Computed values

We ran HSE06@PBE on AlB<sub>5</sub>P<sub>6</sub> (Cm, #8) (-1.6% strain applied along the [100] axis) and found that its calculated smallest direct gap is 2.122 eV.

As measured, unstrained WO3 (P21/c) has a volume of 13.24 Å³/atom (diffraction). We ran LDA on WO3 (Pm-3m) (+1.6% uniaxial strain along [001]) and found that its volume is 13.8 Å³/atom.

We ran WC on LuYAl2O6 (P4/mmm) (under 8 GPa pressure) and found that its electron effective mass is 0.44 m_e.

We ran WC on Hf3ZrC4 (Pm-3m) (on the lattice of Hf3TaC4) and found that its density of states within about 0.2 eV of the Fermi level is 0.128 states/eV per atom.

Measurements on ZrCo2 (Fd-3m) find a volume of 13.89 Å³/atom (diffraction). We ran r2SCAN on ZrCo2 (Fd-3m) and found that its volume is 13.4 Å³/atom.

We ran PBEsol on BaHgO<sub>2</sub> (R-3m, #166) and found that its shear modulus (Hill average) is 12.08 GPa, its Young's modulus (Hill average) is 33.66 GPa, its elastic constant C11 is 64.36 GPa, its elastic constant C12 is 31.47 GPa and its elastic constant C13 is 45.02 GPa.

We ran PBE on BeHg2Mg2Te5 (R3m) and found that its formation energy is -0.41 eV/atom.

As measured, unstrained BiScO3 (C2) has a volume of 13.73 Å³/atom (diffraction). We ran PBEsol on BiScO<sub>3</sub> (Pnma, #62) (+3% strain applied along the [100] axis) and found that its volume is 13.1 Å³/atom.

We ran PBE on Ta3Mo3N4 (P4mm) (+4.5% shear strain between [110] and [001]) and found that its mean distance to the nearest neighbour is 2.170 Å, its shortest distance from Ta to its first shell of neighbours is 2.172 Å and its longest distance from Ta to its first shell of neighbours is 2.284 Å.

We ran PBEsol on BaHfCCl (R3m, #160) and found that its density of states within about 0.2 eV of the Fermi level is 0.336 states/eV per atom and its mean Fermi velocity is 5.348 10⁵ m/s.

In the lab, ZrI4 (phase not stated) shows a formation enthalpy of -115.1 kcal/mol (single crystal, 298.15 K). We ran rev-vdW-DF2 on ZrI<sub>4</sub> (P2/c, #13) and found that its formation energy is -1.28 eV/atom.

We ran SevenNet-0 (machine-learned potential) on In4TeSeS2 (Fmm2, No. 42) and found that its lowest optical phonon at the zone centre (negative if imaginary) is -26.92 cm⁻¹.

We ran PET-OMat-S (machine-learned potential) on Mo<sub>2</sub>IrCo (P3m1, #156) (+1% biaxial strain parallel to (0001)) and found that its energy relative to the unstrained cell is 4.002 meV/atom and its mean in-plane stress, positive in tension is 4.432 GPa.

When HfTaTi<sub>2</sub>Si<sub>4</sub> (Pmm2, #25) is calculated with r2SCAN, the volume is 15.8 Å³/atom.

We ran PBE on LaBiGa<sub>2</sub>O<sub>6</sub> (P4/mmm, #123) (at 12 GPa) and found that its change in volume is -5.883 %.

In experiments on NiGe (Pnma), the volume is 13.40 Å³/atom (diffraction). We ran SevenNet-0 (machine-learned potential) on orthorhombic NiGe (Pnma) and found that its volume is 13.6 Å³/atom.

We ran PBEsol on IrCu (Cmmm, #65) and found that its density of states within about 0.2 eV of the Fermi level is 0.966 states/eV per atom and its mean Fermi velocity is 4.241 10⁵ m/s.

When rock-salt MoC (using the NbC cell parameters) is calculated with PET-OMat-S (machine-learned potential) (remark: without LO-TO splitting), the highest zone-center phonon is 228 cm-1.

We ran PBEsol on Pb<sub>2</sub>HfZrO<sub>6</sub> (Fm-3m, #225) and found that its lowest optical phonon at the zone centre (negative if imaginary) is -178.0 cm⁻¹.

When LiEuBi (Pnma, #62) is calculated with PBE+U, the lattice constant a is 8.124 Å, the lattice constant b is 4.917 Å and the lattice constant c is 8.639 Å.

Measurements on CdS (P63mc) find a volume of 25.12 Å³/atom (diffraction). When greenockite (CdS) is calculated with PBE, the volume is 26.0 Å³/atom.

When Cu6InSn (P4/mmm) (-0.5% biaxial strain in the (001) plane) is calculated with PBE, the density of states within about 0.2 eV of the Fermi level is 0.302 states/eV per atom and the mean in-plane stress, positive in tension is -0.757 GPa.

When LaTiAl<sub>2</sub>O<sub>6</sub> (P-3m1, #164) is calculated with SCAN, the magnetic moment is 0.10 μB/atom.

When Ge<sub>5</sub>SiN<sub>8</sub> (Pm, #6) is calculated with PET-MAD-S 1.6 (machine-learned potential), the volume is 12.0 Å³/atom.

We ran PBEsol on Ru<sub>4</sub>IrCu<sub>3</sub>Al<sub>6</sub> (Amm2, #38) and found that its volume is 13.0 Å³/atom.

We ran r2SCAN on Ti<sub>3</sub>CrCN<sub>3</sub> (Cm, #8) and found that its lattice constant a is 9.909 Å, its lattice constant b is 3.003 Å, its lattice constant c is 5.169 Å, its density is 5.477 g/cm³, its mean distance to the nearest neighbour is 2.078 Å and its β of the conventional cell is 100.3 °.

When Pb<sub>3</sub>Hg<sub>2</sub>Se<sub>5</sub> (C2/m, #12) is calculated with r2SCAN, the volume is 27.1 Å³/atom.

We ran PBEsol on Ti2TaNbW4 (P2/m) (+1.5% uniaxial strain along [100]) and found that its longest distance from Ti to its first shell of neighbours is 2.812 Å and its mean transverse strain is -0.536 %.

We ran rev-vdW-DF2 on CdSnSe<sub>2</sub> (P4mm, #99) and found that its formation energy is -0.25 eV/atom.

When Cd<sub>2</sub>SSe (R3m, #160) (+1% biaxial strain parallel to (0001)) is calculated with WC, the hole mass (harmonic mean over directions) is 0.186 m_e.

We ran optB88-vdW on SbScSe<sub>2</sub>Te (R3m, #160) and found that its volume is 28.2 Å³/atom.

When Mn<sub>2</sub>STe (P3m1, #156) is calculated with r2SCAN (remark: not the ground state), the volume is 27.1 Å³/atom.